Benchmark for Os2B3 (P63/mmc)

Bulk modulus: calculated: DFT (PBE) 339 GPa; PET-OMAD-S (machine-learned potential) 329.9 GPa; DFT (PBEsol) 356.9 GPa; r2SCAN meta-GGA 356 GPa; HSE06 hybrid DFT 371.1 GPa; MACE-MPA-0 (machine-learned potential) 314.6 GPa | experiment: 396 GPa (equation of state); 397 GPa (powder, synchrotron XRD in a diamond anvil cell to 358 GPa); 402 GPa (295 K, energy-dispersive XRD in a Paris-Edinburgh cell to 5.4 GPa)
Density: calculated: r2SCAN+rVV10 14.42 g/cm³; DFT (PBE) 14.18 g/cm³; r2SCAN meta-GGA 14.35 g/cm³ | experiment: 14.48 g/cm³ (hexagonal, theoretical density from lattice)
Lattice constant c: calculated: r2SCAN meta-GGA 12.88 Å | experiment: 12.921 Å (neutron powder diffraction); 12.945 Å
Lattice constant a: calculated: r2SCAN meta-GGA 2.928 Å | experiment: 2.91 Å (hexagonal); 2.915 Å (neutron powder diffraction); 2.909 Å